formula  space group  case  method  result  expt.
rubidium nickel trichloride  P63/mmc, hexagonal  (0001) plane strained biaxially by -3%  DFT (PBEsol)  atomic volume 23 Å^3/atom  unstrained RbNiCl3 (P63/mmc): volume 24.74 Å³/atom (diffraction)
lanthanum gallium oxide  Imma, orthorhombic  (010) plane strained biaxially by +0.75%  DFT (PBEsol)  E(ε) − E(0) 1.286 meV/atom; direction-averaged in-plane stress σip (positive for tension) 2.318 GPa  -
YLuSe2F2  R-3m, rhombohedral  (0001) plane strained biaxially by -1.6%  DFT (PBE)  lowest optical phonon frequency at Γ (imaginary shown as negative) 44.37 cm^-1; average ε∞ 5.730  -
SrBaHf2O6  P4/mmm  -  PW91  calculated energy gap 3.8 eV  -
Cu7Al2Ga2  P-6m2  +2% uniaxial strain along [1-100]  PET-MAD-S 1.6 (machine-learned potential)  E(ε) − E(0) 2.632 meV/atom; uniaxial stress σ (positive in tension) 3.195 GPa  -
HfPt3Si4  Pm, monoclinic  uniaxial [100] strain of +2.4%  r2SCAN meta-GGA  a 5.800 Å; unit-cell edge length b 3.609 Å; cell length c 6.170 Å; density 11.27 g/cm^3; mean nearest-neighbour (NN) spacing 2.470 Å; shortest Si–neighbor distance in the first coordination shell 2.415 Å  -
Hf4Mo2BN  P-3m1, trigonal  under an applied pressure of 8 GPa  DFT (PBE)  density of states N(E) averaged over approximately EF ± 0.2 eV 0.849 states/eV per atom  -
cubic trilithium bismuthide  -  -2.25% strain along the [111] axis, no transverse cell relaxation  GW (G0W0@PBE)  calculated min. direct gap 1.902 eV  -
In5AlSb6  P3m1, trigonal  with the lattice vectors of Ga5AlSb6  optB88-vdW  calculated min. direct gap 0.481 eV  -
SnSiC2  P3m1, trigonal  -  DFT (PBEsol)  ΔEf 0.4 eV per atom  -
Heusler TaRu2Al  Fm-3m  -  DFT (PBEsol)  atomic volume 14 Å^3/atom  -
CdZnS2  P-4m2, tetragonal  -  MACE-MPA-0 (machine-learned potential)  atomic volume 23 Å^3/atom  -
HfNb2C2Si  P3m1, trigonal  -  DFT (PBE)  density 8.387 g/cm^3; mean nearest-neighbour (NN) spacing 2.301 Å; a 3.238 Å; cell length c 9.080 Å; average distance from the Nb site to the atoms in its nearest-neighbour shell 2.244 Å  -
Sn4SSeTe2  -  two-dimensional crystal, with the lattice vectors of Ge4SSeTe2  rev-vdW-DF2  density of states N(E) averaged over approximately EF ± 0.2 eV 0.143 states/eV per atom  -
Fe4AsPCl2  P4mm, tetragonal  without spin polarization  PBE+D3(BJ)  atomic volume 16 Å^3/atom  -
WO3  P4/nmm  -1.5% biaxial strain in the (110) plane  MACE-MPA-0 (machine-learned potential)  E(ε) − E(0) 9.794 meV/atom; direction-averaged in-plane stress σip (positive for tension) -7.659 GPa  -